Experimentally, NdIr2 (Fd-3m) has a volume of 18.33 Å³/atom (diffraction).
Task: estimate the HSE result for NdIr2 in Fd-3m.
Answer: average volume per atom 18 Å³ per atom

Experiment gives LaCuOSe (P4/nmm) a volume of 18.19 Å³/atom (diffraction).
Q: What does MS2 give for LaCuOSe (lanthanum copper oxyselenide) in #129?
A: The average volume per atom is 18 Å³ per atom.

Q: What does B3LYP give for C15 CsBi2?
A: The average volume per atom is 42 Å³ per atom.

In the lab, CuInS2 (I-42d) shows a volume of 21.20 Å³/atom (diffraction).
Task: estimate the PBE+D3 result for chalcopyrite copper indium disulfide in #122.
Answer: average volume per atom 21 Å³ per atom

In the lab, BaZnP2O7 (P-1) shows a volume of 13.01 Å³/atom (diffraction).
Q: What does r2SCAN+D3 give for BaZnP2O7 (barium zinc diphosphate) in #2?
A: The average volume per atom is 13 Å³ per atom.

Q: What does HSE06+D3 give for Zr5Ge3 in P63/mcm?
A: The average volume per atom is 19 Å³ per atom.

Q: What does optB88-vdW give for LHO pyrochlore?
A: The average volume per atom is 14 Å³ per atom.

Experimentally, InPS4 (I-4) has a volume of 23.87 Å³/atom (diffraction).
Q: What does rev-vdW-DF2 give for InPS4 in #82?
A: The average volume per atom is 24 Å³ per atom.

In the lab, VPt3 (I4/mmm) shows a volume of 14.58 Å³/atom (diffraction).
Task: estimate the PET-OMATPES (a learned potential that was trained on r2SCAN), at its own relaxed structure and not DFT's result for TiAl3-type VPt3.
Answer: average volume per atom 15 Å³ per atom

As measured, Mg2Cu (Fddd) has a volume of 18.22 Å³/atom (diffraction).
Task: estimate the revPBE result for Mg2Cu in #70.
Answer: average volume per atom 19 Å³ per atom

In experiments on MgSiP2 (I-42d), the volume is 20.65 Å³/atom (diffraction).
Task: estimate the r2SCAN+D4 result for chalcopyrite magnesium silicon diphosphide.
Answer: average volume per atom 21 Å³ per atom

As measured, CsYHgSe3 (Cmcm) has a volume of 30.65 Å³/atom (153 K, diffraction).
Task: estimate the BEEF-vdW result for CsYHgSe3 in #63.
Answer: average volume per atom 33 Å³ per atom

In experiments on Co3Al2Si3O12 (Ia-3d), the volume is 9.41 Å³/atom (diffraction).
Task: estimate the r²SCAN result for Co3Al2Si3O12 in Ia-3d.
Answer: average volume per atom 9 Å³ per atom

In experiments on TlCr5Se8 (C2/m), the volume is 20.76 Å³/atom (diffraction).
Task: estimate the GGA-PBE result for pseudo-hollandite TlCr5Se8.
Answer: average volume per atom 21 Å³ per atom

In experiments on Ag2CrO4 (Pnma), the volume is 13.99 Å³/atom (diffraction).
Q: What does vdW-DF2 give for orthorhombic disilver chromate?
A: The average volume per atom is 15 Å³ per atom.

As measured, MnIrSn (F-43m) has a volume of 19.69 Å³/atom (diffraction).
Task: estimate the MS2 result for MnIrSn in F-43m.
Answer: average volume per atom 19 Å³ per atom

Measurements on As2S3 (P21/c) find a volume of 23.14 Å³/atom (diffraction).
Q: What does r2SCAN-L give for orpiment (As2S3) in P21/c?
A: The average volume per atom is 25 Å³ per atom.

When VO (Fm-3m) is measured, the volume is 8.57 Å³/atom (diffraction).
Task: estimate the HSE06+D3 result for rocksalt vanadium(II) oxide in #225.
Answer: average volume per atom 9 Å³ per atom

When CrAs (Pnma) is measured, the volume is 15.57 Å³/atom (diffraction).
Q: What does r2SCAN+rVV10 give for CrAs in Pnma?
A: The average volume per atom is 17 Å³ per atom.

In experiments on MnS2 (Pa-3), the volume is 18.76 Å³/atom (diffraction).
Task: estimate the r2SCAN+rVV10 result for hauerite (MnS2) in Pa-3.
Answer: average volume per atom 18 Å³ per atom

As measured, Y2Mo4O15 (P21/c) has a volume of 15.79 Å³/atom (293 K, diffraction).
Task: estimate the vdW-DF-cx result for Y2Mo4O15 in #14.
Answer: average volume per atom 16 Å³ per atom

Experimentally, CsErZnSe3 (Cmcm) has a volume of 29.45 Å³/atom (153 K, diffraction).
Q: What does rVV10 give for CsErZnSe3 in Cmcm?
A: The average volume per atom is 30 Å³ per atom.

As measured, PbWO4 (I41/a) has a volume of 15.04 Å³/atom (290 K, diffraction).
Task: estimate the r²SCAN result for scheelite-type PbWO4 in I41/a.
Answer: average volume per atom 15 Å³ per atom

Experimentally, OsAs2 (Pnnm) has a volume of 16.66 Å³/atom (298 K, diffraction).
Q: What does LAK give for omeiite (OsAs2) in #58?
A: The average volume per atom is 18 Å³ per atom.

When AgGaSe2 (I-42d) is measured, the volume is 24.26 Å³/atom (diffraction).
Q: What does AM05 give for chalcopyrite silver selenogallate in #122?
A: The average volume per atom is 25 Å³ per atom.

As measured, ErPt3 (Pm-3m) has a volume of 16.63 Å³/atom (diffraction).
Q: What does optB86b-vdW give for L12 ErPt3?
A: The average volume per atom is 17 Å³ per atom.

Experimentally, Mo3Si (Pm-3n) has a volume of 14.58 Å³/atom (diffraction).
Q: What does GGA-PBEsol give for A15 Mo3Si in Pm-3n?
A: The average volume per atom is 14 Å³ per atom.

Task: estimate the vdW-DF-cx result for PtCu3 in #221.
Answer: average volume per atom 12 Å³ per atom

When LuIr (Pm-3m) is measured, the volume is 18.50 Å³/atom (diffraction).
Task: estimate the RPBE result for CsCl-type LuIr.
Answer: average volume per atom 19 Å³ per atom

In the lab, UB2 (P6/mmm) shows a volume of 11.28 Å³/atom (diffraction).
Q: What does GGA-PBE give for AlB2-type uranium diboride?
A: The average volume per atom is 11 Å³ per atom.

In the lab, Ba3Dy2P4S16 (Pbcn) shows a volume of 24.72 Å³/atom (293 K, diffraction).
Task: estimate the r²SCAN result for Ba3Dy2P4S16 in #60.
Answer: average volume per atom 25 Å³ per atom

In experiments on CrSi (P213), the volume is 12.33 Å³/atom (diffraction).
Task: estimate the r²SCAN result for CrSi in P213.
Answer: average volume per atom 12 Å³ per atom